{"formula": "orthorhombic perovskite GaGdO3", "xc": "derived from displacements and Berry phases for the dielectric response (r2SCAN)", "lowest polar transverse optical phonon frequency ωTO [cm-1]": 160}
{"formula": "GaCdAsS", "sg": "Pca2_1", "xc": "HSE06+D3", "average volume per atom [Å^3/atom]": 23.1}
{"formula": "Ti7NbN8", "sg": "Fm-3m", "xc": "r2SCAN+rVV10", "formation energy from the elements [eV atom⁻¹]": -1.92}
{"formula": "Pt3Ca2Si5", "sg": "Ibam", "xc": "DFT-r2SCAN", "formation energy from the elements [eV atom⁻¹]": -0.88}
{"formula": "Rh3Ru5", "sg": "Pmm2", "xc": "r2SCAN+rVV10", "magnetic moment [Bohr magnetons per atom]": 0.00}
{"formula": "V2Er2O7", "sg": "Fd-3m", "case": "(111) face", "xc": "DFT-r2SCAN", "surface energy γ [J/m^2]": 0.98}
{"formula": "Ca2InSbN4", "sg": "Pmn21", "xc": "DFT-r2SCAN", "average volume per atom [Å^3/atom]": 16.6}
{"formula": "Cu2MgSnTe4", "sg": "I-42m", "xc": "DFT-r2SCAN", "aa component of the lattice thermal conductivity tensor at room temperature (BTE with r2SCAN force constants) [W/m·K]": 6.44, "lattice thermal cond. κ_latt ∥ b (T = 300 K, r2SCAN, Boltzmann eq.) [W/m·K]": 6.44, "c-axis phonon thermal conductivity κph at room temperature (Boltzmann transport equation, r²SCAN meta-GGA) [W/m·K]": 5.32, "κ-weighted median phonon MFP (r2SCAN, BTE, 300 K) [nm]": 112.5, "average lattice thermal conductivity κL at room temperature without isotope scattering (Boltzmann transport equation, r2SCAN) [W/m·K]": 6.17, "four-phonon scattering fraction for heat-carrying modes at room temperature from the Boltzmann transport equation with r2SCAN [%]": 17.7}
{"formula": "MoLuSi", "sg": "Pnma", "xc": "DFT-r2SCAN", "formation energy from the elements [eV atom⁻¹]": -0.61}
{"formula": "Sr2Nb2O7", "sg": "P-1", "case": "(100) surface", "xc": "DFT-r2SCAN", "ionization energy [eV]": 6.39}
{"formula": "TiV2Cr", "sg": "Immm", "xc": "DFT-r2SCAN", "average volume per atom [Å^3/atom]": 14.1}
{"formula": "Al2Zn2S5", "sg": "C2", "xc": "DFT-r2SCAN", "calculated Eg^dir [eV]": 3.53}
{"formula": "orthorhombic PuBaO3", "xc": "DFT-r2SCAN", "average volume per atom [Å^3/atom]": 16.9, "expt.": "volume = 16.84 Å³/atom (diffraction)"}
{"formula": "Y2Se2S", "sg": "Immm", "xc": "perturbation theory (r2SCAN)", "ε∞ (AMSET input)": 6.1}
{"formula": "SnGe4O9", "sg": "C2", "xc": "DFT-HSE06", "calculated Eg^dir [eV]": 4.79, "calculated SOC-corrected band gap [eV]": 4.63}
{"formula": "CoAsS", "sg": "Pca2_1", "xc": "r2SCAN+rVV10", "mass per unit volume [g/cm^3]": 6.47, "signed distance to the hull of all other phases (positive above) [meV/atom]": -79, "cohesive energy of the solid [eV atom⁻¹]": 4.22, "expt.": "density = 6.2 g/cm³ (cobaltite)"}